Computed values

With HSE06, we obtain for θ-Al2O3 (space group C2/m, no. 12) (-1.5% strain along the [010] axis, no transverse cell relaxation) a calculated direct gap E_g,dir of 7.052 eV. In the lab, unstrained Al2O3 (α, R-3c) shows a band gap of 8.8 eV (300 K). Calculations on 10H-SiC (space group P3m1, no. 156) ((10-10) plane strained biaxially by +1%) with r2SCAN yield a calculated direct gap E_g,dir of 3.503 eV. Experiment gives unstrained SiC (3C, F-43m) a smallest direct gap of 6.0 eV (298 K). With r2SCAN, we obtain for Ca6Se3O2 (space group C2/m, no. 12) ((001) plane strained biaxially by +0.5%) a calculated direct gap E_g,dir of 0.619 eV. Calculations on LiScAuTl (space group F-43m) with SCAN0 yield a calculated direct gap E_g,dir of 2.075 eV. With HISS, we obtain for Fe2LiIO6 (space group R3, no. 146) a calculated direct gap E_g,dir of 3.869 eV and a maximum local spin moment of 4.148 μB. Calculations on TlSiS3 (space group P-31m) with HISS yield a calculated direct gap E_g,dir of 1.941 eV. With HSE06, we obtain for ordered PtS0.5Se0.5 (space group P-4m2, no. 115) a calculated direct gap E_g,dir of 1.481 eV. With M06-2X, we obtain for AlB2N3 (space group P3m1, no. 156) (+1% strain along the [11-20] axis, no transverse cell relaxation) a calculated direct gap E_g,dir of 8.776 eV. Calculations on MgAuCsTe2 (space group Cmme, no. 67) with rSCAN yield a calculated direct gap E_g,dir of 2.717 eV. Calculations on Nb2Ta2AsN3 (space group Pmm2, no. 25) with HSEsol yield a calculated direct gap E_g,dir of 0.769 eV. With rVV10, we obtain for Ar (space group Pm-3n, no. 223) (3 GPa) a calculated direct gap E_g,dir of 8.282 eV. Experiment gives Ar (solid, Fm-3m) at ambient pressure a band gap of 14.17 eV (exciton absorption spectrum). With HSE06, we obtain for ZrCdK2O4 (space group I-4, no. 82) (constrained to the K2CdTiO4 lattice) a calculated direct gap E_g,dir of 4.888 eV. Calculations on ordered Hf0.75Zr0.25O2 (space group P-4m2, no. 115) ((100) plane strained biaxially by -1.5%) with PBEsol yield a calculated direct gap E_g,dir of 4.261 eV. With HSE06, we obtain for La4Sr3O9 (space group R32, no. 155) a calculated direct gap E_g,dir of 4.585 eV. Calculations on CuNa4KO2Se (space group P4/mmm, no. 123) with PBEsol yield a calculated direct gap E_g,dir of 1.574 eV. Calculations on AlN (space group R3m, no. 160) with PBEsol yield a calculated direct gap E_g,dir of 4.087 eV. Experiment gives AlN (F-43m) a smallest direct gap of 5.93 eV (film, spectroscopic ellipsometry).